formula; symmetry; system; functional; remark; result; experimental value
HAlO2; Pmn21; at 2.5 GPa; SCAN; -; V/N 6.9 Å3/atom; HAlO2 (Pmn21) at ambient pressure: volume 7.05 Å³/atom (diffraction)
LiNb₂O₅; Cmmm, no. 65; uniaxial strain ε = +1.5% along [010]; r2SCAN; -; V/N 12.3 Å3/atom; -
LaZn₃B; Pm3̄m, no. 221; at a pressure of 4 GPa; PBEsol; -; V/N 16.2 Å3/atom; -
NdCo₄P₁₂; Im3̄, no. 204; -; PBE; 4f levels left out; computed E_g sampled on the k-grid (possibly larger than the full-zone gap, set to 0 when less than 0.1 eV) 0.00 eV; -
Al8P5As3; Pm; -; PBE; -; formation energy per atom -0.57 eV/atom; -
Ti₃CrN₄; Pm3̄m, no. 221; -; PBEsol; -; "density of states within about 0.2 eV of the Fermi energy 0.385 states/eV per atom; spin polarization near E_F -3.27 %; max. atomic spin moment m_s 1.953 μB"; -
Mg₄GeSiO₈; P3m1, no. 156; -; SevenNet-l3i5 (machine-learned potential); -; "elastic stiffness constant C44 64.58 GPa; ν (Hill average) 0.273; polycrystalline longitudinal sound velocity 7.414 km s⁻¹; polycrystalline shear wave velocity 4.146 km s⁻¹; elastic-constant Debye temperature T_D 616.2 K"; -
YScO₃; P3m1, no. 156; -; rVV10; -; computed direct gap E_g,dir 3.866 eV; -
TiSiCSn; Pmm2, no. 25; -; PBEsol; -; V/N 17.0 Å3/atom; -
CuNiSi₂O₆; C2/c, no. 15; -; r2SCAN; -; max. atomic spin moment m_s 1.720 μB; -
Ba2FeTaO6; P4/mmm; at 9 GPa; MACE-MPA-0 (machine-learned potential); -; V/N 13.2 Å3/atom; -
MgSnO₂; Imma, no. 74; -; HSE06; -; computed VBM–CBM gap 2.64 eV; -
Hg3Zn3STe5; P3m1; -; r2SCAN; -; "lattice parameter a 4.393 Å; lattice constant c 21.84 Å; ρ_calc 6.680 g/cc; mean nearest-neighbour (NN) spacing 2.654 Å"; -
TaVS₅; I4mm, no. 107; -; PBE; doubtful: it includes the strain energy of another functional's geometry; formation energy per atom -0.52 eV/atom; -
Zn₅S₄Te; R3m, no. 160; -; Stillinger-Weber (force field); -; V/N 21.8 Å3/atom; -
Cu₆SbAsS₈; Pm, no. 6; -; PET-OMAD-S (machine-learned potential); without LO-TO splitting; ω_max(Γ) 324 cm-1; -
Au₇GeSi; P3m1, no. 156; -; PBE; -; V/N 18.0 Å3/atom; -
ilmenite-type MnSnO₃; -; -; HSE06; doubtful: the step to a band edge, which was taken from another method's bands, may not hold here; computed direct gap E_g,dir 2.193 eV; -
HfGeTi2O8; Pmm2; -3% biaxial strain in the (001) plane; rev-vdW-DF2; -; computed VBM–CBM gap 2.92 eV; -
SrCaNi4As4; C2/m; -; SevenNet-0 (machine-learned potential); -; lowest optical-branch frequency at the BZ center (negative for an imaginary mode) 16.50 cm-1; -
HfZrSi₂S₈; I4̄m2, no. 119; -; PBE; -; hole effective mass m_h* harmonically averaged over directions 1.015 mₑ; -
Pb2SnTiO6; Pmm2; +4.5% shear strain between [100] and [010]; r2SCAN; -; effective mass of electrons 0.79 mₑ; -
Sb₂Te₃; Pnma, no. 62; +3% biaxial strain parallel to (100); LDA; doubtful; effective mass of electrons 0.12 mₑ; -
Hf3Se5Te; -; sheet, +2.4% biaxial strain in its plane; PW91; -; electron affinity 4.92 eV; -
Pd₈Pb₃Si; P6̄m2, no. 187; at a pressure of 12 GPa; PBEsol; -; density of states within about 0.4 eV of the Fermi energy 0.413 states/eV per atom; -
Zn₅S₃SeTe; Imm2, no. 44; -0.5% biaxial strain parallel to (001); PBEsol; doubtful; hole effective mass m_h* harmonically averaged over directions 0.460 mₑ; -
GeSi₅; P3m1, no. 156; +2.25% biaxial strain parallel to (0001); MS2; -; V/N 21.3 Å3/atom; -
In₂SeS; Pmn2₁, no. 31; +1.6% biaxial strain parallel to (001); mBJ; -; computed direct gap E_g,dir 2.203 eV; -
AlBNAs; P3m1, no. 156; -; LDA; -; formation energy per atom -0.71 eV/atom; -
HfFeCoNi; Pmm2, no. 25; -; PBEsol; -; total magnetic moment per atom 0.90 μB/atom; -
LiHgC₁₂; P6/mmm, no. 191; -; PBE; doubtful; "lattice constant c 12.14 Å; mean distance between the mercury site and the 18 closest atoms 4.368 Å"; -
TaS₄; P4/mcc, no. 124; -; PET-OMat-S (machine-learned potential); -; "elastic stiffness constant C44 41.73 GPa; ν (Hill average) 0.164; polycrystalline longitudinal sound velocity 4.826 km s⁻¹; polycrystalline shear wave velocity 3.059 km s⁻¹; elastic-constant Debye temperature T_D 378.3 K"; -